DFT results

Formula	Space group	Case	observed	Method	Remark	Result
Au8Zn2Ga	C2/m	-	-	DFT-LDA	doubtful: it includes the strain energy of another functional's geometry	E_form -0.13 eV/atom
Ge2S3Te	-	atomically thin sheet, ε_biax = +0.8% in plane	-	r²SCAN	-	avg. NN distance rNN 2.469 angstrom; thickness d from the bottommost to the topmost atom 3.781 angstrom; shortest Te–neighbor distance in the first coordination shell 2.756 angstrom; longest Te–X distance (X = first-shell neighbor) 2.828 angstrom
oxygen	P4_12_12	-	-	LC-ωPBE	-	magnetization M 1.00 μB per atom
CH6N4O4	P2_1/c	at p = 2 GPa	-	PBEsol+D3	doubtful	directionally averaged hole effective mass (harmonic mean) 1.825 m₀
YLuLa2O6	P-3m1	-	-	HSE	-	calculated lowest direct band-gap energy E_dir 3.698 eV; median optical transition energy 9.827 eV
C10H6Te2	P-1	-	-	M05-2X	-	calculated VBM–CBM gap 5.11 eV
CdHg2S2Se	R3m	ε_biax = -2.25% in the (0001) plane	-	GAM	-	E_strained − E_unstrained 8.039 meV per atom; half-trace of the in-plane stress tensor (compression negative) -1.807 GPa
CoCu2Al4	R-3m	-	-	GGA-PBEsol	-	magnetization M 0.09 μB per atom
RbAlBiH	P3m1	-	-	SG4	-	directionally averaged hole effective mass (harmonic mean) 0.099 m₀; shear modulus (VRH average) 14.62 GPa; isotropic Young's modulus in the Voigt–Reuss–Hill (VRH) scheme 36.39 GPa; elastic stiffness coefficient c11 61.93 GPa; elastic stiffness coefficient c12 19.96 GPa
MoRu2Zn	Fm-3m	-	-	SCAN	-	average volume per atom 13.9 Å³ per atom
Zr6CSn	R-3	-	-	r²SCAN	-	elastic stiffness coefficient c33 193.8 GPa; elastic stiffness coefficient c44 50.54 GPa; Poisson's ratio from the Hill-averaged bulk and shear moduli 0.293; longitudinal wave velocity of the polycrystalline aggregate 5.162 km/s; transverse elastic wave velocity in the polycrystal 2.795 km/s; θD from elastic constants 336.4 K
B5PAs4	R3m	-	-	r2SCAN-L	-	E_form -0.13 eV/atom
NpIr2Si2	P4/nmm	uniaxial strain ∥ [001]: +0.75%	-	r2SCAN+SOC	not the ground state	density of states within about 0.2 eV of the Fermi energy 0.618 states/eV per atom; largest on-site spin moment 3.321 μB; magnitude of the largest atomic orbital magnetic moment 2.298 μB
TiCr2AlC2	P63/mmc	-	-	HISS	-	calculated VBM–CBM gap 0.00 eV
cadmium sulfide	R3m	at p = 1.5 GPa	CdS (P63mc) at ambient pressure: hole mass 0.8 m_e (300 K)	r²SCAN	-	directionally averaged hole effective mass (harmonic mean) 0.382 m₀
Mo3Co2Cu3	R32	-	-	MACE-MPA-0 (machine-learned potential)	-	frequency of the lowest Γ-point optical mode (negative values denote imaginary frequencies) 102.8 cm^-1
TlNiAlF6	P312	-	-	r²SCAN	-	elastic stiffness coefficient c44 14.32 GPa; largest on-site spin moment 1.757 μB; Poisson's ratio from the Hill-averaged bulk and shear moduli 0.335; longitudinal wave velocity of the polycrystalline aggregate 3.872 km/s; transverse elastic wave velocity in the polycrystal 1.930 km/s; θD from elastic constants 260.0 K
CrCo6Sn	P4/mmm	-	-	GGA-PBEsol	doubtful	D_calc 9.624 g cm⁻³; avg. NN distance rNN 2.440 angstrom; lattice parameter a 3.574 angstrom; unit cell dimension c 7.082 angstrom; mean distance between the cobalt site and the 12 closest atoms 2.521 angstrom
RaSb2O6	P-31m	-	-	HSE	-	average volume per atom 16.4 Å³ per atom
Ca2Sc3S6	C2/m	-	-	MACE-MPA-0 (machine-learned potential)	without LO-TO splitting	highest-frequency Γ mode without LO–TO splitting 293 cm^-1
SnGe2SeTe2	Cm	-	-	GGA-PBEsol	-	average volume per atom 26.2 Å³ per atom
Ni2Co5Cu	Cmmm	-	-	GGA-PBEsol	-	shear modulus (VRH average) 110.4 GPa; isotropic Young's modulus in the Voigt–Reuss–Hill (VRH) scheme 285.4 GPa; Poisson's ratio from the Hill-averaged bulk and shear moduli 0.292; longitudinal wave velocity of the polycrystalline aggregate 6.330 km/s; transverse elastic wave velocity in the polycrystal 3.429 km/s; θD from elastic constants 520.1 K
Fe7Co2Al3	Immm	Immm atomic arrangement with 33% mixed pairs	-	r²SCAN	-	density of states within about 0.4 eV of the Fermi energy 0.637 states/eV per atom; spin polarization around the Fermi energy -42.26 %; largest on-site spin moment 2.702 μB
Mn5Cr	Cmmm	-	-	WC	-	density of states within about 0.2 eV of the Fermi energy 1.490 states/eV per atom
Ru4CoAu4	I4/mmm	-	-	PBEsol+SOC	-	density of states within about 0.2 eV of the Fermi energy 1.224 states/eV per atom; largest on-site spin moment 1.880 μB; magnitude of the largest atomic orbital magnetic moment 0.112 μB
TiNi3	Pmmn	at 15 GPa	TiNi3 (P63/mmc) at ambient pressure: volume 11.67 Å³/atom (diffraction)	GGA-PBEsol	-	average volume per atom 10.7 Å³ per atom
TiPt2CoGe2	P-6m2	-	-	MS1	-	magnetization M 0.34 μB per atom
CuBSi4N4	P-43m	-	-	GGA-PBEsol	-	E_form 1.19 eV/atom
MnZrO3	R3c	-	-	DFT-LDA	doubtful	electron effective mass 2.03 m₀
Sc5HfLi4	P4/mmm	-	-	GGA-PBEsol	-	elastic stiffness coefficient c33 35.09 GPa; elastic stiffness coefficient c44 33.60 GPa; Poisson's ratio from the Hill-averaged bulk and shear moduli 0.300; longitudinal wave velocity of the polycrystalline aggregate 4.228 km/s; transverse elastic wave velocity in the polycrystal 2.258 km/s; θD from elastic constants 272.6 K
Fe5Ga	Cmmm	-	-	GGA-PBEsol	-	density of states within about 0.2 eV of the Fermi energy 0.887 states/eV per atom; spin polarization around the Fermi energy -12.75 %; largest on-site spin moment 2.286 μB
TiPt7	I4/mmm	+1% biaxial strain in the (001) plane, other dimensions held	-	GGA-PBEsol	-	density of states within about 0.2 eV of the Fermi energy 0.935 states/eV per atom; E_strained − E_unstrained 4.544 meV per atom; half-trace of the in-plane stress tensor (compression negative) 5.761 GPa